First-principles data

- MgSiI4 (P2/c), (100) surface: band alignment in G0W0 (on r2SCAN's bands) E_vac − E_VBM (G0W0, lowest-energy surface) 6.42 eV, depth of the G0W0 quasiparticle conduction band edge below the vacuum level 3.10 eV
- Tb2Rh3Ge5 (Ibam): DFT-r2SCAN volume per atom 17.7 A^3/atom
- BaYF5 (C2/c): r2SCAN, with faces that a learned potential relaxed and DFT didn't nanoparticle formation energy ΔEf at a size of 5 nm, using slab models relaxed only with a machine-learned interatomic potential -4.310 eV/atom
- cesium cadmium orthophosphate (P63): r2SCAN+rVV10 volume per atom 17.8 A^3/atom [experiment: CsCdPO4 (P21): volume = 17.27 Å³/atom (100 K, diffraction)]
- AgAlP2S6 (C2), (001) slab: r2SCAN+rVV10 semilocal EA 3.84 eV, IE (semilocal DFT) 5.93 eV
- BaPdSn3 (I4mm), (001) surface: r2SCAN+rVV10 γ_surf 0.92 J/m²
- layered perovskite K2SrTa2O7: DFT-r2SCAN volume per atom 14.4 A^3/atom [experiment: volume = 14.42 Å³/atom (diffraction)]
- BiMgSbO6 (P42nm): DFT-HSE06 calculated Eg^dir 1.79 eV
- Ta5Ga3 (I4/mcm): DFT-r2SCAN volume per atom 16.6 A^3/atom
- Y2O2ICl (P4mm): DFT-HSE06 calculated Eg^dir 4.82 eV
- Ra3Y2O5Se (P4/mmm): DFT-r2SCAN E_f -3.12 eV/atom
- Hg2Zr5N4 (R-3m), (0001) slab: DFT-r2SCAN vacuum work function 4.40 eV
- uranyl dichloride (Pnma): DFT-r2SCAN volume per atom 21.6 A^3/atom [experiment: volume = 20.99 Å³/atom (diffraction)]
- cristobalite-type boron arsenate: DFT-r2SCAN E_f -1.80 eV/atom
- K2NiF4-type Cs2CdCl4 (I4/mmm), gap: HSE06: the Bethe-Salpeter equation (on r2SCAN's bands, from HSE06's gap) energy of the lowest optically active exciton (with Eg from HSE06) 4.13 eV
- BaRu2P2 (I4/mmm): DFT-PBE volume per atom 20.1 A^3/atom
- Sr2RhTaO6 (P21/c): DFT-HSE06 calculated Eg^dir 3.15 eV
- NaAg2TaSe4 (I-42m): DFT-HSE06 calculated E_gap 2.31 eV
- yttrium triiodide (Cmcm): optB86b-vdW volume per atom 35.7 A^3/atom [experiment: YI3 (R-3): volume = 42.23 Å³/atom (293 K, diffraction)]
- TlAsO3 (R-3): DFT-HSE06 calculated Eg^dir 3.38 eV
- Ba3InN (Pm-3m): DFT-PBE mass density 5.13 g/cm3, energy above the convex hull of competing phases 79 meV per atom, cohesive energy 3.01 eV/atom, density of states at the Fermi energy 1.37 per eV per atom
- YTeCl (P21/m): vdW-DF-cx mass density 4.19 g/cm3
- BN (2H polytype, 10 µm layer, dopant conc. 2E+15 cm⁻³): DFT-PBEsol mixing energy relative to the binary end members 16.4 meV per atom
- tetragonal palladium difluoride: a learned potential, on slabs that it relaxed and DFT didn't average surface energy of the equilibrium crystal shape from slabs relaxed with a machine-learned potential rather than DFT 0.63 J/m², percentage area of the dominant form in the equilibrium habit, from slabs optimised with a machine-learned interatomic potential and not DFT 42 %, equilibrium morphology flatness from MLFF-optimised slabs without DFT re-optimisation 1, elongation of the Wulff construction from slabs optimized with a machine learning interatomic potential but not with DFT 1.04, equilibrium morphology sphericity (slabs optimised by ML potential, not by DFT) 0.94
- Cu3PaSe4 (P-43m): DFT-r2SCAN volume per atom 25.3 A^3/atom
- ThRu6P4 (P-6m2): DFT-r2SCAN E_f -0.83 eV/atom
- Lu2HgS4 (P2/c): r2SCAN+rVV10 calculated Eg^dir 2.71 eV
- MgGa2Se4 (P-42m): HSE06+D3 net magnetic moment μ 0.00 Bohr magnetons per atom
- Th5O8Te2 (I4/mmm): DFT-HSE06 calculated Eg^dir 1.67 eV
- Zr4Ir4Sb4O (Cmm2), ISPIN = 1: DFT-r2SCAN mass density 10.40 g/cm3, cohesive energy 6.02 eV/atom
- 3R-LaCuO2: DFT-r2SCAN volume per atom 18.1 A^3/atom [experiment: volume = 18.10 Å³/atom (diffraction)]
- ZnInAlO4 (P2/m): DFT-r2SCAN calculated Eg^dir 2.85 eV